DFT results

## HgBe4TeSe3 (P3m1), temperature: 300
HSE06 hybrid DFT results
maximum directional lattice thermal conductivity κ_lat at T = 300 K (BTE with HSE06 force constants): 20.18 W/mK
average lattice thermal conductivity without isotope scattering at 300 K from the Boltzmann transport equation using HSE06: 18.07 W/mK
τ_4ph⁻¹/τ_tot⁻¹ for heat-carrying phonons at T = 300 K (HSE06, Boltzmann equation): 12.3 %
HSE06 BTE mean free path Λ_50 at 50% thermal conductivity accumulation at 300 K: 41.6 nm
a-axis lattice thermal conductivity at 300 K (BTE, HSE06): 20.18 W/mK
κ_ph,b (300 K, HSE06 BTE): 20.18 W/mK

## tribarium diarsenate (R3̄m)
HSE06 hybrid DFT results
calculated electronic band gap: 6.28 eV

## hexagonal dilithium peroxide
r2SCAN meta-GGA results
volume per atom: 8.0 Å³ per atom
lab value: volume = 8.37 Å³/atom (diffraction)

## Cs₃MnO₄ (I4̄2m)
r²SCAN+U results
volume per atom: 23.9 Å³ per atom

## LaMg₂N₄V (P3₁21)
r2SCAN meta-GGA results
volume per atom: 13.6 Å³ per atom

## Ag₂CdGeS₄ (I4̄2m), temperature: 300
Boltzmann equation in PBEsol results
mean κ_L at 300 K (BTE, PBEsol): 0.83 W/mK
lattice thermal conductivity along the least conductive direction at 300 K (BTE, PBEsol): 0.75 W/mK
lattice thermal conductivity anisotropy κ_max/κ_min at 300 K (PBEsol, BTE): 1.16
mean relative phonon linewidth at 300 K (BTE, PBEsol): 4.38 %
fraction of lattice thermal conductivity due to wave-like tunneling at 300 K from the Boltzmann transport equation with PBEsol: 16.12 %

## CoIr2Se4 (Fd-3m), temperature: 300
Boltzmann equation in r²SCAN results
remark: without scattering by spins
r²SCAN-calculated mean κ_ph at 300 K: 15.9 W/mK
smallest eigenvalue of the κ_L tensor at 300 K (r2SCAN-BTE): 15.87 W/mK
κ_L anisotropy (max/min) at 300 K from the r²SCAN phonon BTE: 1.00

## NaC6 (Immm), spin-orbit: if heavy
r²SCAN with the coupling to phonons results
γ (r2SCAN, with SOC correction if any): 7.18 mJ/(mol K²)

## lead zirconate titanate 50/50 (R3m)
r2SCAN meta-GGA results
enthalpy of formation: -2.61 eV per atom

## Cd₂MgS₃(310) slab (Cmc2₁)
r2SCAN meta-GGA results
surface formation energy: 0.49 J/m²

## yttrium titanium tantalum oxide (P3), start: r²SCAN
GW (G₀W₀@r²SCAN) results
calculated electronic band gap: 5.59 eV

## Ca₄Pb₃Tl (Im3̄m)
DFT (PBEsol) results
G: 9 GPa
modulus of elasticity in tension: 26 GPa

## Al₄Be₂Rh (Cmcm)
r2SCAN meta-GGA results
enthalpy of formation: -0.32 eV per atom

## C15 V₂Zr(210) slab
DFT (PBEsol) results
surface formation energy: 2.36 J/m²

## S₃TeZn₄(110) slab (I4̄2m)
r²SCAN+rVV10 results
surface formation energy: 0.57 J/m²

## Cs3Bi2V3O12 (R3c), (10-14) surface
r2SCAN meta-GGA results
surface formation energy: 0.19 J/m²

## AgBiO₆Ti₂(011̄2) slab (R3)
r2SCAN meta-GGA results
remark: may be polar
surface formation energy: 1.17 J/m²

## (PH4)Cl·3HF (P1)
r²SCAN, static, by perturbation theory results
powder-averaged static SHG coefficient: 1.56 pm/V
static SHG d_max (parallel polarizations): 2.74 pm/V

## Ba₈CaNb₄O₂₄SrTi₂ (R3̄m)
r2SCAN meta-GGA results
volume per atom: 14.6 Å³ per atom

## Na2CdGeO4 (Pmn21)
HSE06 hybrid DFT results
calculated electronic band gap: 3.74 eV

## Ag₂As₂FeMn₃Ni₃O₂₄P₄Pd (C2), temperature: 300
r²SCAN+U results
four-phonon contribution to the total scattering rate of heat-carrying phonons at 300 K (BTE, r2SCAN+U): 15.2 %
MFP above which phonons contribute half of κ_L at 300 K from the Boltzmann transport equation with r²SCAN+U: 8.0 nm

## FeGaO₄Zn (Imma)
r²SCAN+U results
G: 81 GPa
modulus of elasticity in tension: 212 GPa

## Hf₂KSbSe₆ (P3̄1m), temperature: 600, bands: hse06, doping: 21
Boltzmann transport at a constant relaxation time (r²SCAN's bands fitted to HSE06's, with spin-orbit coupling) results
Seebeck coefficient at 600 K and an electron concentration of 10²¹ cm⁻³ in the constant relaxation time approximation: -174 μV/K
electron transport effective mass at 600 K and a carrier density of 10²¹ cm⁻³: 3.01 m_e
complexity factor N_v*K* for n-type doping of 10²¹ carriers/cm³ at 600 K: 1.4
(S²σ)_max for electron doping (CRTA, τ = 10 fs, T = 600 K): 28.3 μW/(cm K²)
peak thermoelectric power factor (PF) for electrons along the most favorable axis at 600 K with a constant relaxation time of 10 fs: 41.9 μW/(cm K²)
ratio of the maximum n-type power factor along the best axis to the worst-axis power factor at the same carrier concentration and 600 K: 24.6

## RaSn (Cmcm)
r2SCAN meta-GGA results
bulk modulus B: 27 GPa

## zinc-blende boron monophosphide (F4̄3m)
HSE06, of the electrons alone, at long wavelengths results
birefringence magnitude: 0.000
refr. index: 2.889
lab value: refractive index = 3.1 (zincblende, visible range)

## strontium dioxide (C2/c)
r²SCAN's bands fitted to HSE06's (with spin-orbit coupling) results
HSE06+SOC band gap of the bands used (negative for band overlap): 5.08 eV

## C₄Hf₂ScTa (R3̄m)
r2SCAN meta-GGA results
enthalpy of formation: -0.88 eV per atom

## Al₂Br₄Cl₂F₄H₁₄Mg₂O₁₄Zn₅ (P1)
HSE06 hybrid DFT results
calculated direct gap E_g^dir: 3.33 eV
calculated E_gap with SO coupling: 3.25 eV

## MoTe₄W (P6̄m2), carriers: holes
PBEsol, with HSE06's band energies results
acoustic-phonon contribution to the hole resistivity, to the nearest 5%: 0.00 %
hole density-of-states effective mass (HSE06 bands): 0.54 m_e

## 3R-CuLaO₂
r²SCAN+U, harmonic results
lowest q = 0 optical phonon wavenumber at the r2SCAN+U level (negative for an unstable mode): 114 cm⁻¹
r2SCAN+U maximum zone-center phonon frequency without the nonanalytic correction: 637 cm⁻¹
lowest phonon frequency at cell-doubling wave vectors (r2SCAN+U, negative if imaginary): 23 cm⁻¹
largest imaginary phonon frequency (r2SCAN+U, reported as negative, 0 if none): 0 cm⁻¹
highest r2SCAN+U phonon frequency: 701 cm⁻¹
average vibrational frequency from r2SCAN with a Hubbard U correction: 267 cm⁻¹
lab value: highest zone-centre phonon = 652 cm⁻¹ (3-layer polytype, powder, Raman)

## Ca₂O₆ScTa (P2₁/m)
r2SCAN meta-GGA results
magnetic moment: 0.00 μB per atom

## Se₂Sn₃Te (P3m1)
r²SCAN+rVV10 results
volume per atom: 28.5 Å³ per atom